DFT results

monoclinic Zn₂GaAl₃O₈ (#8), +0.75% biaxial strain in the (001) plane by PBE → lattice constant a 17.48 Å, lattice parameter b 3.141 Å, c lattice constant 5.361 Å, density 4.647 g/cm^3, average nearest-neighbor distance 1.925 Å, shortest Al–neighbor distance in the first coordination shell 1.757 Å
monoclinic HfWO₄ (#4), +3.6% uniaxial strain along [100] by r2SCAN → lattice constant a 5.212 Å, lattice parameter b 4.961 Å, c lattice constant 5.261 Å, density 10.69 g/cm^3, average nearest-neighbor distance 2.063 Å, shortest W–neighbor distance in the first coordination shell 2.022 Å
orthorhombic Mn₂IrCu (#47), -2.4% uniaxial strain along [100] by PBE → lattice constant a 2.659 Å, lattice parameter b 3.715 Å, c lattice constant 5.237 Å, density 11.74 g/cm^3, average nearest-neighbor distance 2.596 Å, shortest Mn–neighbor distance in the first coordination shell 2.574 Å
monoclinic ordered CoGe₁.₇₅Si₀.₂₅ (#5) by PBE → lattice constant a 10.84 Å, lattice parameter b 5.640 Å, c lattice constant 5.639 Å, density 7.440 g/cm^3, average nearest-neighbor distance 2.441 Å, β angle of the conventional unit cell 90.10 degrees
trigonal ordered In₀.₅Al₀.₅N (#156), +1.6% biaxial strain in the (0001) plane by PBEsol → lattice constant a 3.360 Å, c lattice constant 5.397 Å, density 5.343 g/cm^3, average nearest-neighbor distance 1.964 Å, shortest In–neighbor distance in the first coordination shell 2.106 Å, d_max from In to its first coordination shell 2.183 Å
anosovite-type tritantalum pentanitride, -2.4% biaxial strain in the (001) plane by PBE → lattice constant a 3.812 Å, lattice parameter b 10.06 Å, c lattice constant 10.55 Å, density 10.05 g/cm^3, average nearest-neighbor distance 1.979 Å, shortest N–neighbor distance in the first coordination shell 1.937 Å; vs experimental value: Ta3N5 (Cmcm): a = 3.886, b = 10.212, c = 10.262 Å (diffraction, on the paper's own axes); unstrained Ta3N5 (Cmcm): density 9.85 g/cm³
InGaN2 (Pmn21), -2% biaxial strain in the (001) plane by PBE → lattice constant a 3.319 Å, lattice parameter b 5.826 Å, c lattice constant 5.548 Å, density 6.580 g/cm^3, average nearest-neighbor distance 1.994 Å, shortest Ga–neighbor distance in the first coordination shell 1.926 Å
orthorhombic W₃GeSi₅ (#44) by PBE → lattice constant a 3.249 Å, lattice parameter b 9.758 Å, c lattice constant 7.931 Å, density 10.10 g/cm^3, average nearest-neighbor distance 2.604 Å, shortest Ge–neighbor distance in the first coordination shell 2.650 Å